{"formula": "Te", "sg": "P3121", "case": "-1.2% uniaxial strain along [0001]", "xc": "r²SCAN-L", "mean atomic volume [Å3/atom]": 36.8, "observed": "unstrained Te (P3121): volume = 33.94 Å³/atom (diffraction)"}
{"formula": "KLiNb2S6", "sg": "R3", "xc": "r2SCAN", "calculated smallest valence-to-conduction band gap at the same k-point [eV]": 1.598}
{"formula": "Pd2MnGa", "sg": "Fm-3m", "xc": "PBEsol", "mean atomic volume [Å3/atom]": 14.2}
{"formula": "Cr3NiP4", "sg": "Cc", "xc": "PET-OMat-S (machine-learned potential)", "aggregate shear-wave velocity VS [km s⁻¹]": 4.208, "Debye temperature (elastic) [K]": 599.5}
{"formula": "WPd3", "sg": "Pm-3n", "xc": "r2SCAN", "mean atomic volume [Å3/atom]": 15.1}
{"formula": "RuAl2", "sg": "Fddd", "case": "(001) in-plane biaxial strain of +1%", "xc": "AM05", "remark": "doubtful: the gap is so narrow that the bands may be crossed or inverted", "calculated band gap Eg [eV]": 0.12, "observed": "unstrained RuAl2 (Fddd): band gap = 0.3 eV (polycrystal, 95% dense, Arrhenius fit of resistivity above 500 K)"}
{"formula": "C24H12B2N4S4", "sg": "P-1", "case": "at a pressure of 2 GPa", "xc": "HSE06+D3(BJ)", "mean atomic volume [Å3/atom]": 10.8, "observed": "C24H12B2N4S4 (P-1) at ambient pressure: volume = 12.65 Å³/atom (173 K, diffraction)"}
{"formula": "AgCuHgGeSe4", "sg": "Aem2", "xc": "r2SCAN", "calculated density [g/cm³]": 6.294, "mean NN distance [angstrom]": 2.439, "cell parameter a [angstrom]": 8.314, "lattice parameter b [angstrom]": 8.415, "c lattice constant [angstrom]": 11.47}
{"formula": "AgMn2GaSe4", "sg": "I-42m", "xc": "PET-OMat-S (machine-learned potential)", "remark": "not the ground state", "lowest optical phonon frequency at Γ (imaginary shown as negative) [cm⁻¹]": 43.20}
{"formula": "LaAgAuGa2", "sg": "P4/nmm", "xc": "MACE-MPA-0 (machine-learned potential)", "remark": "without LO-TO splitting", "top zone-centre optical mode [cm⁻¹]": 194}
{"formula": "InGaSSe", "case": "two-dimensional crystal, biaxial strain ε∥ = -0.75%", "xc": "WC", "electron effective mass [mₑ]": 0.30}
{"formula": "Ga2B2As3Sb", "sg": "P3m1", "case": "(10-10) in-plane biaxial strain of -1%", "xc": "PET-MAD-S 1.6 (machine-learned potential)", "mean atomic volume [Å3/atom]": 19.0}
{"formula": "HfSSe", "sg": "P6_3mc", "case": "+0.75% uniaxial deformation along [1-100]", "xc": "DD-RSH-CAM", "calculated smallest valence-to-conduction band gap at the same k-point [eV]": 2.292}
{"formula": "C22H19NOSe", "sg": "P1", "case": "at 2 GPa", "xc": "HSE06+D3(BJ)", "remark": "doubtful: the cell isn't fully relaxed; without LO-TO splitting", "top zone-centre optical mode [cm⁻¹]": 3257}
{"formula": "ZrRhPdCu", "sg": "Pmmm", "xc": "PBEsol", "DOS near EF (about ±0.2 eV) [states/eV per atom]": 0.204, "average vF [10⁵ m/s]": 4.060, "Voigt–Reuss–Hill shear modulus [GPa]": 87.56, "Young's modulus (Voigt–Reuss–Hill average) [GPa]": 228.2, "Poisson's ratio from the Hill-averaged bulk and shear moduli": 0.303, "polycrystalline longitudinal elastic wave velocity vl [km s⁻¹]": 5.506}
{"formula": "HgBe7S5Se3", "sg": "P3m1", "xc": "r2SCAN", "electron effective mass [mₑ]": 0.92}
{"formula": "Cu2CdSiS3Se", "sg": "Cm", "xc": "PBEsol", "remark": "without LO-TO splitting", "top zone-centre optical mode [cm⁻¹]": 489}
{"formula": "ReNi4", "sg": "I4/m", "xc": "r2SCAN", "bulk modulus [GPa]": 272}
{"formula": "SrTlAlSe4", "sg": "P4/nbm", "xc": "PBEsol", "remark": "doubtful: the gap is so narrow that the bands may be inverted", "hole effective mass (harmonic mean over directions) [mₑ]": 0.982}
{"formula": "KMn3O6", "sg": "C2/m", "xc": "LDA+U", "largest atomic spin magnetic moment [Bohr magnetons]": 3.379}
{"formula": "Li2MgBr4", "sg": "Cmmm", "case": "+0.8% uniaxial deformation along [010]", "xc": "SevenNet-0 (machine-learned potential)", "mean atomic volume [Å3/atom]": 24.4}
{"formula": "ordered Rb0.5Li1.5S", "sg": "C2/m", "case": "(100) in-plane biaxial strain of +0.75%", "xc": "PET-MAD-S 1.6 (machine-learned potential)", "mean atomic volume [Å3/atom]": 21.0}
{"formula": "Fe3PO7", "sg": "R3m", "case": "constrained to the Ni3PO7 lattice", "xc": "HSE06", "calculated band gap Eg [eV]": 2.90}
{"formula": "TaNb2Ni2Al7", "sg": "Cm", "xc": "r2SCAN", "mean atomic volume [Å3/atom]": 15.0}
{"formula": "ordered SnTe0.25S1.75", "sg": "P3m1", "case": "(0001) in-plane biaxial strain of +3%", "xc": "r²SCAN-L", "electron effective mass [mₑ]": 0.50}
{"formula": "wolframite-type GaTaO4", "sg": "P2/c", "case": "(001) in-plane biaxial strain of +1%", "xc": "MACE-MPA-0+D3(BJ) (machine-learned potential)", "total energy per atom referenced to zero strain [meV atom⁻¹]": 2.236, "half-trace of the in-plane stress tensor (compression negative) [GPa]": 3.247}
{"formula": "CsAuTe", "sg": "Cmcm", "xc": "HSE06", "formation energy per atom [eV per atom]": -0.80}
{"formula": "SrH2F4", "sg": "Fddd", "case": "constrained to the CaH2F4 lattice", "xc": "PBEsol", "electron effective mass [mₑ]": 0.55}
{"formula": "HfNi2Si2", "sg": "I4/mmm", "xc": "LDA", "DOS near EF (about ±0.2 eV) [states/eV per atom]": 0.509}
{"formula": "Ru4PtGa5", "sg": "P4/mmm", "xc": "HSE06", "calculated band gap Eg [eV]": 0.00}
{"formula": "NbCo2", "sg": "P6_3/mmc", "case": "(0001) in-plane biaxial strain of +1.6%", "xc": "HSE06", "remark": "doubtful: the cells may be in different spin or electronic states, so their differences needn't come from the stated change", "net magnetization [Bohr magnetons per atom]": 1.52}
{"formula": "Zr4TiAl3", "sg": "Fmmm", "xc": "PBEsol", "mean atomic volume [Å3/atom]": 19.0}